Calculated properties

In experiments on Te (P3221), the volume is 33.77 Å³/atom (diffraction). Te (space group Pm-3m, #221) was studied in DFT (r2SCAN), where its volume per atom equals 32 A^3/atom.